At the MACE-MPA-0 (machine-learned potential) level, ordered Sn₀.₂Ge₀.₂Si₀.₆ (R3m, No. 160) shows a lowest optical phonon at the zone centre (negative if imaginary) of 45.90 cm⁻¹.
At the DFT-PBE level, ordered WS₁.₅Se₀.₅ (P3m1, No. 156) (+3% uniaxial strain along [11-20], other dimensions held) shows a calculated smallest direct gap of 1.217 eV.
At the DFT-PBEsol level, ordered LaIn₀.₅Ga₀.₅O₃ (R3, No. 146) shows a volume of 13.9 Å³ per atom.
At the rigid-ion Morse (force field) level, BaSiO3 (Amm2) (+2% biaxial strain in the (001) plane, other dimensions held) shows an energy relative to the unstrained cell of 8.614 meV/atom and a mean in-plane stress, positive in tension of 4.906 GPa.
At the TPSS level, ordered Sc₀.₅Ga₀.₅N (C2/m, No. 12) (remark: doubtful: it includes the strain energy of another functional's geometry) shows a formation energy of -1.00 eV per atom.
At the DFT-PBE level, NiO (Fm-3m) (remark: doubtful) shows a volume of 9.0 Å³ per atom. As measured, NiO (Fm-3m) has a volume of 9.12 Å³/atom (diffraction).
At the PET-OMat-S (machine-learned potential) level, Al5P2As3 (R3m) (-1% biaxial strain in the (0001) plane) shows a volume of 22.1 Å³ per atom.
According to MACE-MPA-0 (machine-learned potential), ordered Sc₀.₆Al₀.₄N (Immm, No. 71) (remark: without LO-TO splitting) has a highest zone-center phonon of 668 cm⁻¹.
At the SevenNet-0 (machine-learned potential) level, Co₂PAs₂Cl (P2₁, No. 4) shows a lowest optical phonon at the zone centre (negative if imaginary) of 81.73 cm⁻¹.
At the DFT-PBE level, an isolated sheet of MoSeTe (+3% biaxial strain in its plane) shows a lowest optical phonon at the zone centre (negative if imaginary) of 130.7 cm⁻¹.
At the PBE+D3(BJ) level, HfSnS₄ (P2/m, No. 10) shows a density of 5.302 g/cm³, a mean distance to the nearest neighbour of 2.547 Å, a lattice constant a of 5.781 Å, a lattice constant b of 3.625 Å, a lattice constant c of 6.360 Å and a β of the conventional cell of 91.62 °.
According to DFT-PBEsol, K4CuCrS4 (I222) (+1% biaxial strain in the (001) plane) has a volume of 25.2 Å³ per atom.
According to PW91, an isolated sheet of Sb₂S₃ (+1% biaxial strain in its plane) has a calculated smallest direct gap of 1.045 eV.
At the PBE+D3(BJ) level, Ta₂NbMoSe₈ (Imm2, No. 44) (+3.6% biaxial strain in the (010) plane) shows a volume of 22.1 Å³ per atom.
According to DFT-r2SCAN, an isolated sheet of ordered Ge₀.₅Sn₀.₅SSe has a lattice constant a of 3.639 Å, a lattice constant b of 6.299 Å, a mean distance to the nearest neighbour of 2.502 Å, a height between the outermost atoms of 3.106 Å, a shortest distance from S to its first shell of neighbours of 2.416 Å and a longest distance from S to its first shell of neighbours of 2.569 Å.
According to DFT-PBE, ScInAl₂O₆ (R3, No. 146) (-1.5% uniaxial strain along [0001]) has a volume of 10.2 Å³ per atom.
At the HSE06@PBE level, ordered Ge₀.₅Si₀.₅O₂ (P2, No. 3) shows a calculated band gap of 6.37 eV.
According to DFT-PBE, LiHTe (Pmc2₁, No. 26) has a lowest optical phonon at the zone centre (negative if imaginary) of 22.43 cm⁻¹, a mean electronic relative permittivity of 3.961 and a long-wavelength refractive index (mean over directions) of 1.990.
At the PBE+D3 level, ordered InTe₀.₁₂₅S₀.₁₂₅Se₀.₇₅ (R3m, No. 160) (-3% biaxial strain in the (0001) plane) shows a calculated smallest direct gap of 0.854 eV.
At the DFT-PBEsol level, SrC2N2S2 (C2/c) (-2.4% uniaxial strain along [010]) shows a longest distance from C to its first shell of neighbours of 1.188 Å and a mean transverse strain of 1.049 %.
According to GLLB-SC, Ga2PAs (P3m1) has a calculated band gap of 1.59 eV. When Ga2PAs (alloy, F-43m) is measured, the band gap is 2.0 eV (300 K).
At the DFT-PBE level, Dy₃Co₆Si₂ (Im3̄m, No. 229) shows a formation energy of -0.46 eV per atom.
According to DFT-PBE, CaCu5-type LaNi₅ (P6/mmm, No. 191) has a volume of 14.4 Å³ per atom. In the lab, LaNi5 (P6/mmm) shows a volume of 14.42 Å³/atom (diffraction).
At the DFT-PBE level, ordered In₀.₅Al₀.₅P₀.₅Sb₀.₅ (R3m, No. 160) (+2% biaxial strain in the (0001) plane) shows a density of states within about 0.2 eV of the Fermi level of 0.073 states/eV per atom, an energy relative to the unstrained cell of 7.025 meV/atom and a mean in-plane stress, positive in tension of 1.938 GPa.